- NbPO5 (100) in P4/nmm, 6.5 Å thick film: GGA-PBEsol computed lowest direct band-gap energy E_dir 2.854 eV
- CdSnS2 in P4/mmm: PBE+D3(BJ) DOS within ~0.2 eV of E_F 0.172 states/eV per atom
- face-centered cubic Co: GGA-PBE DOS within ~0.2 eV of E_F 1.183 states/eV per atom, mean carrier speed at the Fermi energy 3.718 10⁵ m/s, electron spin polarization in an energy window around E_F -73.49 %, maximum local spin moment 1.714 μ_B [measured: Co (cubic close-packed (fcc), nanocrystalline, Fm-3m): ordered moment 1.8 μB (film, 21.6 nm, for Co, 300 K, SQUID magnetometry)]
- Co2NiSi6 in Immm, (100) surface, 5.7 Å film: GGA-PBEsol γ_surf 1.9 J/m^2
- beta-Si3N4 in P63/m, (0001) surface, 4.4 Å film: optB88-vdW (remark: doubtful: it includes the strain energy of another functional's geometry) γ_surf 3.1 J/m^2 [measured: Si3N4 (phase not stated): mean surface energy 1.8 J/m² (clean powder)]
- BaSeO3 (010) in P21/m, 5.6 Å thick film: HSE06@PBE computed lowest direct band-gap energy E_dir 5.822 eV
- Cu2SeSO8 in Amm2: PBE+U hole conductivity effective mass (directional harmonic mean) 1.548 mₑ, maximum local spin moment 0.752 μ_B
- SiSn in R3m, Bi_Sn center (next to 4 Sn), 1 out of 16: DFT-LDA (remark: doubtful: it includes the strain energy of another functional's geometry) substitution energy 0.6 eV
- ZnO (zinc oxide) in I4/mmm, Fe_Zn center, doped with 25% iron and biaxially strained by -0.8% in the (001) plane: HSE computed max. energy gap near E_F 0.634 eV, computed HOMO-LUMO gap 0.634 eV, net spin magnetic moment per cell 4.001 μ_B, maximum local spin moment 3.683 μ_B [measured: undoped ZnO (hexagonal): band gap 3.3 eV (4 K, direct)]
- SrInAl2Sb (strontium indium aluminum antimonide) in P3m1: GGA-PBEsol computed VBM–CBM gap 0.0 eV
- TiMoN2 in P-3m1, Sn substituting for Ti, 1 in 9: GGA-PBEsol a-axis lattice constant 2.850 angstrom, unit cell dimension c 5.564 angstrom, average bond length at the dopant site (6 nearest neighbors) 2.211 angstrom, change in average atomic volume 1.797 %
- Sr2CuO3 in Immm, neutral Sr interstitial, 30-atom cell: GGA-PBE largest displacement magnitude among host-lattice atoms 1.157 angstrom
- FeNi2Ge (iron nickel germanide) in P4/mmm: GGA-PBE (remark: not the ground state) DOS within ~0.4 eV of E_F 0.802 states/eV per atom, electron spin polarization in an energy window around E_F -50.04 %, maximum local spin moment 2.081 μ_B
- NaSrIn3P4 in P-43m, neutral In vacancy, 36-atom cell, from the pure elements: PBEsol+D3 (remark: doubtful: it includes the strain energy of another functional's geometry) energy of formation 3.3 eV
- PtNiGeSi in P21, (100) surface, 9.7 Å film: GGA-PBE mean nearest-neighbor separation 2.410 angstrom, extent of the slab's atomic coordinates along the surface normal 8.327 angstrom, closest atom–atom distance 2.354 angstrom
- Sc2O2S in P63/mmc, Ti substituting for Sc, 1 in 12: HSE (remark: doubtful) net spin magnetic moment per cell 1 μ_B
- A15 AlNb3 in Pm-3n, Zn_Al center, 25% Zn-doped: GGA-PBEsol a-axis lattice constant 5.131 angstrom, average bond length at the dopant site (12 nearest neighbors) 2.882 angstrom, change in average atomic volume -0.462 %
- Pb2ZrTiO6 in Amm2: GGA-PBEsol a-axis lattice constant 7.928 angstrom, unit-cell parameter b 5.769 angstrom, unit cell dimension c 5.942 angstrom
- NbSi3C4 in P3m1, N_C center (site 2 of 4), 1 out of 16: r²SCAN substitution energy -2.2 eV
- MnGe (manganese germanide) in P213, (001) facet, 4.8 Å thick film: r²SCAN (remark: doubtful: it includes the strain energy of another functional's geometry) γ_surf 0.9 J/m^2
- Bi2Sb2SeTe5 in Pm, sheet, 2 layers: PBE+D3(BJ) (remark: doubtful) ionization potential (IP) 4.7 eV
- Pb4GeSeTe4 (11-20) in R3m, 6.6 Å thick film: GGA-PBEsol ionization potential (IP) 4.6 eV
- Al2InGa3P6 (aluminum indium gallium phosphide) in Cm: GGA-PBEsol (remark: doubtful) m_e* 0.36 mₑ
- Ruddlesden–Popper TiLaLiO4 (100), 3.8 Å thick film: GGA-PBE conduction band minimum below the vacuum level 2.4 eV